First-principles data

| compound | symmetry | system | method | remark | result | experiment |
|---|---|---|---|---|---|---|
| LiGaS₂ | #8 | - | PET-OMAD-S+D3(BJ) (machine-learned potential) | - | volume 19 Å³/atom | LiGaS2 (Pna21): volume 20.01 Å³/atom (diffraction) |
| GaAl₄P₅ | #44 | - | PET-OMat-S+D3(BJ) (machine-learned potential) | - | volume 20 Å³/atom | - |
| ZrRu₂N₃ | #139 | - | PBE | - | density of states within about 0.2 eV of the Fermi level 0.519 states/eV per atom; spin polarisation near the Fermi level -7.95 %; largest spin moment on one atom 0.424 μB | - |
| WC | #186 | - | SCAN | - | density of states within about 0.2 eV of the Fermi level 0.239 states/eV per atom; mean Fermi velocity 3.535 10⁵ m/s | - |
| ZrO₂ | #29 | biaxially strained by -3% in the (001) plane | CHGNet 0.3.0 (machine-learned potential) | - | energy relative to the unstrained cell 21.95 meV/atom; mean in-plane stress, positive in tension -10.44 GPa | - |
| YCI | - | two-dimensional structure, uniaxial strain of +4.5% in the sheet plane, transverse to the shortest primitive vector | LDA | - | calculated band gap 0.0 eV | - |
| In₃Al₂BN₆ | #157 | +1% strain along the [0001] axis, no transverse cell relaxation | PBE | without LO-TO splitting | highest zone-center phonon 865 cm-1 | - |
| TiTa₂NbRu₄ | #65 | - | PBEsol | - | density of states within about 0.2 eV of the Fermi level 0.920 states/eV per atom | - |